First-principles data

With PBEsol, we obtain for RuFeAl2 (P4/mmm) (pressure: 6 GPa) a density of states within about 0.2 eV of the Fermi level of 0.914 states/eV per atom, a mean Fermi velocity of 3.592 10⁵ m/s, a spin polarisation near the Fermi level of -43.26 % and a largest spin moment on one atom of 0.782 μB.
Calculations on Sn2Ge5Si (Pm) (+3% uniaxial strain along [100]) with GFN1-xTB (tight binding) yield a volume of 25.7 Å³/atom.
Calculations on In3P2As (I-4m2) with r2SCAN yield a mean electron effective mass of 0.05 m_e.
Calculations on Mg3Zn5O8 (P3m1) (P3m1 order with 38% unlike pairs) with r2SCAN (remark: doubtful: it includes the strain energy of another functional's geometry) yield an energy relative to the P3m1 order with 25% unlike pairs of -1.705 meV/atom.
Calculations on SnSi3O8 (Immm) with MACE-MPA-0 (machine-learned potential) (remark: without LO-TO splitting) yield a highest zone-center phonon frequency of 910 cm-1.
With optB88-vdW, we obtain for LiCuFBr (P3m1) (remark: doubtful: it relaxed to a cell whose proportions differ from the given one's by over 8%) a volume of 18.1 Å³/atom.
With r2SCAN, we obtain for Cr3AlB4 (Pmmm) a calculated band gap of 0.00 eV.
With GFN1-xTB (tight binding), we obtain for simple cubic elemental silicon (pressure: 10 GPa) a volume of 16.2 Å³/atom. Measurements on Si (Fd-3m) at ambient pressure find a volume of 20.02 Å³/atom (diffraction).
With r2SCAN, we obtain for YPt3B (Pm-3m) (on the lattice of YRh3B) a density of states within about 0.2 eV of the Fermi level of 0.509 states/eV per atom.
Calculations on Nb3VSe6 (P6_322) (uniaxial strain ∥ [1-100]: +2.25%) with PBEsol yield a net magnetic moment of 0.20 μB/atom.
Calculations on InAlSb2 (P-4m2) (-2.25% (001) biaxial strain) with RPBE+D3 yield a volume of 31.9 Å³/atom.
With MACE-MPA-0 (machine-learned potential), we obtain for TiBiAl2O6 (R32) (remark: without LO-TO splitting) a highest zone-center phonon frequency of 748 cm-1.
Calculations on Si5GeN8 (Pm) (+4.5% (001) biaxial strain) with PBE yield a mean electron effective mass of 0.43 m_e.
Calculations on Al2NP (R3m) (uniaxial strain ∥ [0001]: -1.5%) with r2SCAN+D3(BJ) (remark: doubtful: the gap is so narrow that the bands may be crossed or inverted) yield a calculated smallest direct gap of 0.018 eV.
Calculations on Cs2LiInBr6 (Fm-3m) (pressure: 1.5 GPa) with PBE yield a volume of 31.2 Å³/atom.
With TPSS, we obtain for Ca2BiNbO6 (I4/m) (with the lattice vectors of Sr2BiNbO6) a hole mass (harmonic mean over directions) of 0.476 m_e.
With PET-MAD-S 1.6 (machine-learned potential), we obtain for In2GaAl2P5 (Cm) (remark: without LO-TO splitting) a highest zone-center phonon frequency of 431 cm-1.
With PBEsol+U, we obtain for HfZrSi2O8 (I-4) a hole mass (harmonic mean over directions) of 1.528 m_e.
Calculations on SbBN2 (P-3m1) (uniaxial strain ∥ [0001]: +1.5%) with rev-vdW-DF2 yield a hole mass (harmonic mean over directions) of 0.591 m_e, an energy relative to the unstrained cell of 0.163 meV/atom and a uniaxial stress, positive in tension of 0.378 GPa.
Calculations on α-germanium monoselenide with LDA (remark: doubtful: it includes the strain energy of another functional's geometry) yield an energy relative to the rocksalt structure of 26.45 meV/atom.
Calculations on AlGaN2 (P3m1) with SevenNet-0 (machine-learned potential) yield a lowest optical phonon at the zone centre (negative if imaginary) of 179.8 cm⁻¹.
Calculations on 2H-carborundum ((10-10) biaxial strain, ε∥ = +2.4%, ε⊥ = 0) with PBE0@PBE yield a calculated band gap of 3.72 eV. Experiment gives unstrained SiC (2H, P63mc) a band gap of 3.3 eV (298 K, indirect, approximate).
Calculations on L11 NiCu (R-3m) (pressure: 6 GPa) with r2SCAN+rVV10 yield a calculated band gap of 0.00 eV.
Calculations on SnGe (P-6m2) with LDA yield a calculated band gap of 0.00 eV.
Calculations on GaAlSbBi (P3m1) with r2SCAN+D3(BJ) (remark: doubtful: it includes the strain energy of another functional's geometry) yield a formation energy of -0.07 eV/atom.
With MACE-MPA-0 (machine-learned potential), we obtain for platinum diphosphide (PtP2) (C2/c) (remark: without LO-TO splitting) a highest zone-center phonon frequency of 461 cm-1.
Calculations on K4ZnP2 (R-3m) (+3% (0001) biaxial strain) with PBEsol yield a lowest optical phonon at the zone centre (negative if imaginary) of 46.89 cm⁻¹.
Calculations on ScTaC2 (R-3m) ((0001) biaxial strain, ε∥ = +1.6%, ε⊥ = 0) with PBEsol (remark: without LO-TO splitting) yield a highest zone-center phonon frequency of 691 cm-1.
Calculations on Hf2TiC2N (I4mm) with PBE yield a formation energy of -1.24 eV/atom.
With MACE-MPA-0 (machine-learned potential), we obtain for BaAl2TiO6 (P4/mmm) a volume of 10.7 Å³/atom.
Calculations on HfTiTaN3 (P3m1) with r2SCAN yield a volume of 10.6 Å³/atom.
Calculations on ilmenite nickel titanium oxide (uniaxial strain ∥ [1-100]: -1.2%) with PBE (remark: doubtful) yield a hole mass (harmonic mean over directions) of 1.674 m_e.